Computed values

Mg$_3$Rh$_2$Sb$_4$ [R-3m] / r2SCAN+rVV10 / calculated band gap: 0.0 eV
Mn$_2$PtO$_6$ [P4$_2$/mnm] / r2SCAN meta-GGA / calculated band gap: 0.6 eV
double perovskite Ba$_2$ScSbO$_6$ / HSE06 hybrid DFT / calculated band gap: 5.3 eV; vs experiment: band gap = 4.2 eV (powder, diffuse reflectance)
La2Re2O7 [Fd-3m] / HSE06 hybrid DFT / calculated band gap: 2.5 eV
La$_3$GaO$_6$ [Cmc2$_1$] / HSE06 hybrid DFT / calculated band gap: 5.5 eV
CHPNF$_5$ [Pnma] / HSE06+D3 / calculated band gap: 9.1 eV
NiV$_2$O$_5$ [C2/c] / r2SCAN+U / calculated band gap: 1.3 eV
Cd3Pt(OH)6F2 [C2/m] / GW (G₀W₀@HSE06) / calculated band gap: 5.0 eV
HfSn$_2$O$_6$ [Pbcn] / r2SCAN+rVV10 / calculated band gap: 3.2 eV
BaO [P42/mmc] / DD-r2SCANH with spin-orbit coupling / calculated band gap: 3.7 eV; vs experiment: BaO (phase not stated): band gap = 3.98 eV (2 K, direct, at X)
GaSn3As5 [Cm] / r2SCAN+rVV10 / calculated band gap: 0.0 eV
Tl8PbSnTe6 [I4/m] / HSE06 hybrid DFT (remark: without spin-orbit coupling) / calculated band gap: 0.3 eV
Nb3Al [P4/mmm] / r2SCAN meta-GGA / calculated band gap: 0.0 eV; vs experiment: Nb3Al (Pm-3n): band gap = 0 eV (a metal, no gap)
Al$_5$B$_3$C$_6$ [Cm] / HSE06 hybrid DFT / calculated band gap: 2.2 eV
Bi2NiSiS6 [P21/c] / r2SCAN+rVV10 / calculated band gap: 0.9 eV
Mg$_2$Ge$_2$O$_4$(O$_2$) [Pmma] / r2SCAN meta-GGA / calculated band gap: 2.7 eV; vs experiment: Mg2Ge2O4(O2) (Pbca): optical gap = 5.68 eV (polycrystal, 295 K, diffuse reflectance)